Calculations on Sn3HfS3Se5 (Pm, monoclinic) with r2SCAN0 (remark: doubtful: the step to a band edge, which was taken from another method's bands, may not hold here) yield a calculated direct band gap of 1.649 eV.

Experiment gives unstrained SrTiO3 (cubic perovskite, Pm-3m) a smallest direct gap of 3.77 eV (single crystal, 300 K, spectroscopic ellipsometry). With GW (G0W0 from PBE), we obtain for cubic SrTiO3 (Pm-3m) (+1% uniaxial strain along [001]) a calculated direct band gap of 3.555 eV.

Calculations on ZnMn2Cs3F9 (P6_3/mmc, hexagonal) with PBE+U yield a net magnetization of 0.00 μB/atom.

Experiment gives Sr0.5Ba0.5TiO3 (alloy, Pm-3m) a smallest direct gap of 3.96 eV (film, optical transmittance). Calculations on ordered Sr0.5Ba0.5TiO3 (P4/mmm, tetragonal) with DFT-PBE yield a calculated direct band gap of 1.955 eV.

Calculations on Cd3RhGd10 (P6_3/mmc, hexagonal) with PBE+U yield an a-axis length of 9.779 Å and a c of 9.962 Å.

In the lab, unstrained NaS (P63/mmc) shows a highest zone-centre phonon of 450 cm⁻¹ (powder, Raman). With DFT-PBEsol, we obtain for β-disodium disulfide (under biaxial strain of +1% in the (0001) plane, other dimensions fixed) (remark: without LO-TO splitting) a highest-frequency Γ mode without LO–TO splitting of 441 cm^-1.

With DFT (LDA), we obtain for As (Pm-3m) a density of states within about 0.2 eV of the Fermi energy of 0.422 states/eV per atom.

Calculations on FeTiI6 (R3, rhombohedral) with DFT (LDA) yield a calculated energy gap of 0.00 eV.

With DFT-PBE, we obtain for ordered Ga0.5Al0.5As (Cm, monoclinic) (Cm atomic arrangement) a mass density of 4.304 g/cm^3, a mean nearest-neighbour (NN) spacing of 2.484 Å, an a-axis length of 13.35 Å, a b lattice parameter of 8.112 Å, a c of 9.691 Å and an angle between the a and c axes of the conventional cell of 133.5 °.

With DFT-r2SCAN, we obtain for ordered In0.5Ga0.5P (P-4m2, tetragonal) a hole effective mass (harmonic mean over directions) of 0.209 m0.

Calculations on ordered Mg0.5Zn0.5Sn2O5 (Amm2, orthorhombic) with DFT-PBE yield a calculated energy gap of 1.29 eV.

Calculations on AlNbP2Cl2 (P2/m) with DFT-PBEsol (remark: doubtful) yield a density of states within about 0.2 eV of the Fermi energy of 0.538 states/eV per atom.

With DFT-PBEsol, we obtain for GaBP2 (P-4m2, tetragonal) (P = 15 GPa) an a-axis length of 3.342 Å, a c of 4.989 Å, a mass density of 4.246 g/cm^3, a mean nearest-neighbour (NN) spacing of 2.028 Å, a smallest first-neighbour distance of gallium of 2.220 Å and a maximum distance from Ga to its first-shell neighbors of 2.220 Å.

With SevenNet-l3i5 (machine-learned potential), we obtain for antiperovskite Sc3InC (Pm-3m) a mean atomic volume of 18.9 Å3/atom.

Calculations on Al2Ga3InN6 (Pm, monoclinic) (+2% axial strain in the [010] direction) with DFT-PBEsol yield an energy difference ΔE with respect to the unstrained lattice of 3.543 meV per atom and an applied uniaxial stress (σ > 0 for tension) of 4.884 GPa.

Calculations on In2GaAlO6 (P-6m2) with SevenNet-l3i5+D3(BJ) (machine-learned potential) yield a lowest optical phonon frequency at Γ (imaginary shown as negative) of 86.47 cm^-1.

With PET-OMat-S (machine-learned potential), we obtain for Au6AgRbS4 (Cm, monoclinic) (+2% axial strain in the [010] direction) a mean atomic volume of 27.2 Å3/atom.

With DFT-PBE, we obtain for OsAs2 (Pnnm, orthorhombic) (fixed FeAs2 cell) a Hill shear modulus of 149.4 GPa, an E_VRH of 383.1 GPa, a Hill-averaged Poisson ratio of 0.282, an isotropic aggregate V_P of 6.325 km s⁻¹ and a shear sound speed (polycrystalline) of 3.482 km s⁻¹.

In experiments on Mg0.5Zn0.5O (alloy), the band gap is 4.5 eV (film, metastable solid solution). With DFT-PBE, we obtain for ordered Mg0.5Zn0.5O (R3m, rhombohedral) a calculated energy gap of 1.72 eV.

Calculations on Mo5WC6 (Amm2, orthorhombic) (-1.5% axial strain in the [001] direction) with PBE+SOC yield a density of states within about 0.4 eV of the Fermi energy of 0.213 states/eV per atom.

With DFT-r2SCAN, we obtain for AlTaScAs (Pmmn, orthorhombic) a mean atomic volume of 19.2 Å3/atom.

Calculations on Ni3Co2RuSi3 (Amm2, orthorhombic) with SevenNet-l3i5 (machine-learned potential) (remark: doubtful: it relaxed to a cell whose proportions differ from the given one's by over 8%) yield an enthalpy of formation of -0.52 eV per atom.

With MACE-MPA-0 (machine-learned potential), we obtain for CuCo3WTa (R3m, rhombohedral) (remark: without LO-TO splitting) a highest-frequency Γ mode without LO–TO splitting of 368 cm^-1.

Calculations on ordered Hg0.5Zn0.5S (P3m1, trigonal) (P3m1-ordered, unlike-pair fraction 38%) with DFT-PBEsol yield a total energy minus that of the P3m1 configuration in which 25% of pairs are unlike of 0.188 meV per atom.